First-principles data

ordered SnS$_{0.5}$Se$_{1.5}$ (P3m1) ((0001)-plane biaxial strain: -2.25%) was studied in PET-OMat-S+D3(BJ) (machine-learned potential), where its V/N equals 24 Å³ per atom.

Within DFT-r2SCAN, hexagonal tungsten silicide (P6$_2$22) is found to have a V/N of 13 Å³ per atom. In experiments on WSi2 (I4/mmm), the volume is 13.48 Å³/atom (diffraction).

Within MACE-MPA-0 (machine-learned potential), Li$_2$Sc$_2$SiGe$_3$O$_{12}$ (P1) is found to have a V/N of 12 Å³ per atom.

CsCl-type AlPt was studied in DFT-PBE, where its V/N equals 15 Å³ per atom.

Within Stillinger-Weber (force field), ordered HgTe$_{0.25}$Se$_{0.75}$ (P-43m) ((001)-plane biaxial strain: +2%) is found to have a V/N of 30 Å³ per atom.

Within DFT-PBE, K$_4$AgAuBi$_2$ (C2/m) ((100)-plane biaxial strain: -1%) is found to have a V/N of 36 Å³ per atom.

B1 calcium monotelluride was studied in PBE+D3, where its V/N equals 32 Å³ per atom. As measured, CaTe (Fm-3m) has a volume of 31.93 Å³/atom (diffraction).

NaInPI (R3m) was studied in PET-OMat-S (machine-learned potential), where its V/N equals 29 Å³ per atom.

Hf3N4 (Fd-3m) was studied in SevenNet-l3i5 (machine-learned potential), where its V/N equals 13 Å³ per atom. In the lab, Hf3N4 (I-43d) shows a volume of 10.75 Å³/atom (diffraction).

InGaAsSb (R3m) was studied in PET-OMat-S (machine-learned potential), where its V/N equals 30 Å³ per atom.

CuGaO2 (P3m1) was studied in r2SCAN+D3(BJ)-ATM, where its V/N equals 12 Å³ per atom. Experiment gives CuGaO2 (R-3m) a volume of 11.32 Å³/atom (diffraction).

LaLuO$_3$ (lanthanum lutetium oxide) (P3m1) ((0001)-plane biaxial strain: +0.5%) was studied in DFT-PBE, where its V/N equals 15 Å³ per atom.

Ta$_2$Nb$_2$AsP$_3$ (C2) (ε_[100] = +1%, uniaxial) was studied in DFT-r2SCAN, where its V/N equals 16 Å³ per atom.

Ga$_3$AlB$_2$N$_6$ (Cm) (12 GPa) was studied in PET-OMAD-S (machine-learned potential), where its V/N equals 9 Å³ per atom.

ordered W$_{0.25}$Mo$_{0.75}$N (P-6m2) ((0001)-plane biaxial strain: -1.5%) was studied in MACE-MPA-0 (machine-learned potential), where its V/N equals 10 Å³ per atom.

In$_3$PAsSb (Imm2) was studied in DFT (LDA), where its V/N equals 28 Å³ per atom.